Calculated properties

Within OFR2, BaCoZnAl (space group R3m) (biaxially strained by +1.5% in the (11$\bar{2}$0) plane) is found to have a calculated energy gap of 0.00 eV.

Ga2Al3PAs4 (space group Imm2) was studied in HSE03, where its calculated energy gap equals 1.89 eV.

TiNbTe (space group P4/nmm) (fixed TiNbSe cell) was studied in DFT-LDA, where its calculated energy gap equals 0.00 eV.

Ag$_{2}$GeSiTe$_{4}$ (space group Fmm2) was studied in HSE06 hybrid DFT, where its calculated energy gap equals 0.54 eV.

Pt$_{2}$PN$_{3}$ (space group P2$_{1}$) was studied in DFT (PBEsol), where its calculated energy gap equals 0.29 eV.

Within vdW-DF2, PdSn$_{3}$P$_{4}$ (space group Amm2) is found to have a calculated energy gap of 0.00 eV.

Within HSE06 hybrid DFT, Cu$_{3}$VSSe$_{3}$ (space group R3m) is found to have a calculated energy gap of 1.77 eV.

Rb$_{2}$AgTlF$_{6}$ (space group Fm$\bar{3}$m) was studied in r2SCAN meta-GGA (remark: doubtful), where its calculated energy gap equals 0.75 eV.

Within DFT (PBEsol), orthorhombic SnCaN2 (space group Pmmn) is found to have a calculated energy gap of 0.77 eV. In the lab, SnCaN2 (R-3m) shows a band gap of 2.3 eV (UV-vis diffuse reflectance).

Sn$_{4}$ZrSTe$_{9}$ (space group Cm) was studied in r²SCAN+rVV10, where its calculated energy gap equals 0.00 eV.

Within DFT-LDA, Ir$_{3}$Si (space group Fm$\bar{3}$m) is found to have a calculated energy gap of 0.00 eV.

Within DFT-LDA, HfZrAg (space group I4mm) is found to have a calculated energy gap of 0.00 eV.

Within HSE06 hybrid DFT, Mg5NiIn (space group P4/mmm) (+0.75% biaxial strain in the (001) plane) is found to have a calculated energy gap of 0.00 eV.

CaPtFeGe$_{2}$ (space group I$\bar{4}$m2) (fixed CaCuFeGe$_{2}$ cell) was studied in TASK, where its calculated energy gap equals 0.00 eV.

La$_{3}$Pt$_{2}$O$_{7}$ (space group I4/mmm) was studied in HSE06 hybrid DFT, where its calculated energy gap equals 0.00 eV.

Within evGW@r²SCAN, Ba2SrZr2TiO9 (space group P-3m1) (on the lattice of Ba2SrZr2PbO9) is found to have a calculated energy gap of 4.80 eV.